Simulation summary

| formula | symmetry | case | theory | remark | result | experimental value |
|---|---|---|---|---|---|---|
| 3R-MoS2 | R3m | +2.25% biaxial strain in the (0001) plane, other dimensions held | MACE-MPA-0+D3(BJ) (machine-learned potential) | without LO-TO splitting | top zone-centre optical mode 463 cm-1 | unstrained MoS2 (P63/mmc): highest zone-centre phonon = 470 cm⁻¹ (300 K, infrared reflectivity) |
| BiSbCl3I3 | P3 | - | PBE+D3(BJ) | - | bulk modulus 10 GPa | - |
| sodium orthogermanate | P-1 | - | PBE+D3(BJ) | - | electron effective mass 0.40 m0 | - |
| Ti3Mo5N8 | Pmm2 | - | GGA-PBEsol | doubtful: it includes the strain energy of another functional's geometry | ΔHf -1.10 eV atom⁻¹ | - |
| ordered Hf0.25Ti0.75O2 | Pm | - | PET-OMat-S (machine-learned potential) | - | volume 18.0 Å3/atom | - |
| Ba2TiSnO6 | Fm-3m | - | DFT-LDA | - | computed band gap 2.95 eV | - |
| MoReS4 | - | sheet | r²SCAN | - | DOS near EF (about ±0.2 eV) 0.528 states/eV per atom | - |
| In7AlP2As6 | Pm | at 6 GPa | PBE+D3 | - | volume 25.0 Å3/atom | - |